First-principles data

Mn3Co6Zn2Sb [P-3m1, #164] by PET-OMat-S (machine-learned potential) => elastic tensor component C44 70.26 GPa
ordered Mg0.5Hg0.5Se [P3m1, #156] by PET-OMat-S (machine-learned potential) => elastic tensor component C44 13.40 GPa
Fe [Fm-3m, #225] by r2SCAN (remark: doubtful) => elastic tensor component C44 267.4 GPa, VRH Poisson's ratio 0.256, polycrystalline longitudinal sound velocity 7.756 km/s, polycrystalline transverse sound velocity 4.442 km/s, Debye temperature (elastic) 683.6 K [measured: Fe (Im-3m): longitudinal speed of sound 5.96 km/s (bulk (plate) velocity), transverse speed of sound 3.25 km/s (298 K, isotropic average from elastic moduli); Fe (cubic): Debye temperature 472.44 K (0 K, from elastic constants); Fe (α): Poisson's ratio 0.29 (298 K, isotropic solid)]
Au [Fm-3m] by revPBE => elastic tensor component C44 24.79 GPa, VRH Poisson's ratio 0.433, polycrystalline longitudinal sound velocity 2.901 km/s, polycrystalline transverse sound velocity 0.995 km/s, Debye temperature (elastic) 127.3 K [measured: C44 42 GPa (fcc), Poisson's ratio 0.44 (polycrystal, 295 K), longitudinal speed of sound 3.24 km/s (polycrystal, 295 K), transverse speed of sound 1.2 km/s (polycrystal, 295 K), Debye temperature 165 K (low-temperature value)]
TiBiLa2O6 [R3] by CHGNet 0.3.0 (machine-learned potential) => elastic tensor component C44 17.74 GPa, VRH Poisson's ratio 0.407, polycrystalline longitudinal sound velocity 3.870 km/s, polycrystalline transverse sound velocity 1.532 km/s, Debye temperature (elastic) 205.3 K
CoPdNi [P3m1, #156] by MACE-MPA-0 (machine-learned potential) => elastic tensor component C44 82.41 GPa, VRH Poisson's ratio 0.299, polycrystalline longitudinal sound velocity 5.581 km/s, polycrystalline transverse sound velocity 2.990 km/s, Debye temperature (elastic) 426.5 K
ordered HgSe0.25Te0.75 [R3m, #160] by PET-OMAD-S (machine-learned potential) => elastic tensor component C44 9.81 GPa, VRH Poisson's ratio 0.378, polycrystalline longitudinal sound velocity 2.701 km/s, polycrystalline transverse sound velocity 1.196 km/s, Debye temperature (elastic) 125.0 K
Li3AuCl4 [I4/mmm, #139] by PET-OMat-S (machine-learned potential) => elastic tensor component C44 10.24 GPa, VRH Poisson's ratio 0.357, polycrystalline longitudinal sound velocity 3.397 km/s, polycrystalline transverse sound velocity 1.602 km/s, Debye temperature (elastic) 200.7 K